Computed values

When silver scandium selenide (AgScSe2) in R-3m is calculated with DFT (LDA) (remark: doubtful: it includes the strain energy of another functional's geometry), the energy difference ΔE with respect to the P4/mmm phase is -52.78 meV/atom. When PbSiPSb in R3m is calculated with rev-vdW-DF2, the calculated lowest direct band-gap energy E_dir is 1.092 eV. In the lab, unstrained W0.5Mo0.5S2 (alloy, 2H, P63/mmc) shows a smallest direct gap of 1.94 eV (80 K, reflectance spectroscopy). When ordered W0.5Mo0.5S2 in P-6m2 (biaxially strained by -3% in the (0001) plane) is calculated with PBE0, the calculated lowest direct band-gap energy E_dir is 3.312 eV. We ran PBE+D3(BJ) on AsHgIZn in P3m1 (remark: without LO-TO splitting) and found that its highest optical phonon frequency at Γ is 242 cm^-1. We ran DFT (LDA) on AlAs4BGa2 in Pm (remark: doubtful: it includes the strain energy of another functional's geometry) and found that its ΔHf is -0.15 eV per atom. We ran DFT (r2SCAN) on ordered Ta0.5Nb0.5WO4 in Cmm2 (biaxially strained by +2% in the (010) plane) and found that its unit-cell parameter a is 7.110 Å and its c lattice constant is 5.803 Å. When a sheet of gold phosphide (AuP) is calculated with DFT (r2SCAN) (remark: doubtful), the electronic DOS g(EF) is 0.477 states/eV per atom. We ran DFT (r2SCAN) on TaWCo6 in P4/mmm and found that its DOS within ~0.2 eV of EF is 0.866 states/eV per atom. When ordered Mg0.5Zn0.5SnO2 in P4mm is calculated with PBE0@PBE, the calculated E_gap is 2.61 eV. When osmium manganese oxide (OsMnO4) in Cmmm is calculated with DFT (PBEsol), the calculated E_gap is 0.00 eV. When Bi2GeSb2Se7 in P3m1 is calculated with DFT (LDA) (remark: doubtful: it includes the strain energy of another functional's geometry), the ΔHf is -0.28 eV per atom. We ran DFT (LDA) on ordered TiSi0.5Ge0.5 in Pmma (biaxially strained by +2% in the (010) plane) and found that its volume is 16.6 A^3/atom. When ordered Mg0.5Zn0.5O in P3m1 is calculated with DFT (PBE) (remark: doubtful: it includes the strain energy of another functional's geometry), the ΔHf is -2.02 eV per atom. In experiments on TlI (Cmcm), the formation enthalpy is -31.1 kcal/mol, or -0.674 eV/atom (298 K). We ran PET-MAD-S 1.6 (machine-learned potential) on thallium iodide (TlI) in Fm-3m (remark: doubtful: it includes the strain energy of another functional's geometry) and found that its ΔHf is -0.89 eV per atom. When hafnium zirconium nitride (HfZr2N3) in Immm (biaxially strained by -1% in the (100) plane) is calculated with DFT (PBEsol), the DOS within ~0.2 eV of EF is 0.313 states/eV per atom, the total energy per atom referenced to zero strain is 4.108 meV/atom and the average in-plane stress (tensile positive) is -5.715 GPa. In the lab, MnFeCoSn (F-43m) shows a saturation moment per atom of 1.025 μB (5 K, SQUID-VSM magnetometry). We ran DFT (LDA) on MnFeCoSn intermetallic in F-43m and found that its magnetic moment is 1.03 Bohr magnetons per atom.